r²SCAN+D4 run on CaCl2-type CaBr2 finished: lowest optical phonon at the zone centre (negative if imaginary) = 40.81 cm⁻¹, mean electronic relative permittivity = 3.051, long-wavelength refractive index (mean over directions) = 1.747
DFT-LDA run on Mg4S2SeTe [P3m1] finished: mean electron mass = 0.21 electron masses
GGA-PBE run on GaAl6As7 [R3m], +2.25% shear deformation between [0001] and [1-100] finished: computed band gap = 1.15 eV
MACE-MPA-0 (machine-learned potential) run on Ca2ZrPbO6 [P4/mmm] finished: bulk modulus = 140 GPa
RPBE run on Fe2CoNi [R3m] (remark: doubtful: it includes the strain energy of another functional's geometry) finished: energy of formation = 0.05 eV per atom
GGA-PBE run on La7Co4C9 [C2/m] finished: lattice constant a = 11.72 Å, lattice constant b = 5.409 Å, lattice constant c = 11.50 Å, β of the conventional cell = 112.1 °
GGA-PBEsol run on CaLa2FeO6 [R-3] finished: largest spin moment on one atom = 1.731 μB
GGA-PBEsol run on YGa2AlN4 [Pm] finished: hole mass (harmonic mean over directions) = 2.932 m_e
GGA-PBE run on ordered CdS0.5Se0.5 [R3m], +1.5% (0001) biaxial strain, out-of-plane dimension fixed finished: mean electron mass = 0.07 electron masses
GGA-PBE run on In3GaN2As2 [R3m] finished: computed band gap = 0.00 eV
GGA-PBEsol run on spinel Sc2CdSe4 finished: density = 4.923 g/cm³, mean distance to the nearest neighbour = 2.634 Å, lattice constant a = 11.18 Å, mean distance from the Sc site to its 6 nearest neighbours = 2.691 Å [measured: a = 11.208 Å (experimental value from ICSD)]
GGA-PBE run on Pt2Ni2GeSi3 [Pm] (remark: doubtful: it includes the strain energy of another functional's geometry) finished: energy of formation = -0.49 eV per atom
DFT-LDA run on MgO, uniaxial ε_[111] = +3%, ε⊥ = 0 finished: hole mass (harmonic mean over directions) = 0.846 m_e, energy relative to the unstrained cell = 8.883 meV/atom, uniaxial stress, positive in tension = 10.87 GPa
DFT-LDA run on Fe3HgC [Pm-3m] finished: computed band gap = 0.00 eV
rev-vdW-DF2 run on ordered SnSe0.5Te0.5 [Amm2], (001) biaxial strain, ε = +3% (remark: doubtful) finished: computed smallest direct gap = 0.518 eV
PBE+D3(BJ) run on alpha-SnO, (001) biaxial strain, ε = +2.4% finished: lowest optical phonon at the zone centre (negative if imaginary) = 105.8 cm⁻¹
GGA-PBE run on Ga3AlP2Sb2 [Fmm2] finished: density = 4.468 g/cm³, mean distance to the nearest neighbour = 2.491 Å, lattice constant a = 8.274 Å, lattice constant b = 8.276 Å, lattice constant c = 23.52 Å
SevenNet-l3i5 (machine-learned potential) run on Na4ZnTe2Cl2 [I4/mmm] (remark: without LO-TO splitting) finished: top optical phonon = 250 cm⁻¹
r²SCAN run on Cs2Fe3CoF10 [P-1] finished: net moment = 0.06 μB per atom
GGA-PBE run on Ti3Co3GeSi2 [P-62m], [1-100] axis strained uniaxially by -1% finished: mean transverse strain = 0.295 %
Tersoff (force field) run on ordered Ge0.75Si0.25 [R-3m] (remark: without LO-TO splitting) finished: top optical phonon = 498 cm⁻¹
DFT-LDA run on ScBiFe2O6 [R3], magnetic moments reversed on every other (0001) plane finished: largest spin moment on one atom = 3.313 μB, energy relative to the ferromagnetic start = -14.48 meV per Fe atom
HSE run on Al2AsSb [P-4m2], -2% biaxial strain in the (001) plane finished: computed smallest direct gap = 1.404 eV
DFT-LDA run on LiGaO2 [I4_1/amd] finished: mean electron mass = 0.35 electron masses
MACE-MPA-0 (machine-learned potential) run on CeIr5 [P6/mmm], under 10 GPa finished: volume = 17.1 Å³ per atom [measured: CeIr5 (P6/mmm) at ambient pressure: volume 17.43 Å³/atom (diffraction)]
HSE06@PBE run on Cs2AuInI6 [Pmn2_1] finished: computed band gap = 1.05 eV
GGA-PBEsol run on TiMoN2 [P-3m1], under 15 GPa (remark: without LO-TO splitting) finished: top optical phonon = 670 cm⁻¹
PBE+U run on Ca2InMnO5 [Ima2] finished: largest spin moment on one atom = 3.900 μB
GGA-PBEsol run on ordered Ga0.8In0.2N [Immm] finished: density = 7.630 g/cm³, mean distance to the nearest neighbour = 2.099 Å, lattice constant a = 3.039 Å, lattice constant b = 4.344 Å, lattice constant c = 15.29 Å, mean distance from the Ga site to its 6 nearest neighbours = 2.143 Å
GGA-PBEsol run on In2GaAlP4 [Cm], (001) biaxial strain, ε = -2% (remark: doubtful) finished: mean electronic relative permittivity = 10.18, long-wavelength refractive index (mean over directions) = 3.191
GGA-PBEsol run on L12 Pt3Ge finished: volume = 15.0 Å³ per atom
GFN1-xTB (tight binding) run on ordered Si0.5Ge0.5 [Imm2] finished: volume = 23.1 Å³ per atom